Computed values

Task: estimate the revPBE result for LuAg2 (I4/mmm).
Answer: volume 21 A^3/atom

As measured, TiAu (Pm-3m) has a volume of 17.23 Å³/atom (diffraction).
Q: What does rev-vdW-DF2 give for B11 TiAu (P4/nmm)?
A: The volume is 17 A^3/atom.

Experimentally, Sc2Co (I4/mcm) has a volume of 19.04 Å³/atom (diffraction).
Q: What does r2SCANh give for Sc2Co (I4/mcm)?
A: The volume is 19 A^3/atom.

Q: What does SCAN give for gamma AlTi?
A: The volume is 16 A^3/atom.

In experiments on Cs2O4S (Pnma), the volume is 20.00 Å³/atom (diffraction).
Task: estimate the PET-OMATPES (a learned potential that was trained on r2SCAN), at its own relaxed structure and not DFT's result for Cs2O4S (Pnma).
Answer: volume 20 A^3/atom

Measurements on TiF3 (R-3c) find a volume of 14.53 Å³/atom (diffraction).
Q: What does BLYP give for rhombohedral TiF3 (R-3c)?
A: The volume is 16 A^3/atom.

When MgSiP2 (I-42d) is measured, the volume is 20.65 Å³/atom (diffraction).
Q: What does HSE06+D3 give for chalcopyrite MgSiP2 (I-42d)?
A: The volume is 20 A^3/atom.

In the lab, B2Ho (P6/mmm) shows a volume of 11.85 Å³/atom (diffraction).
Task: estimate the PBE result for AlB2-type B2Ho.
Answer: volume 12 A^3/atom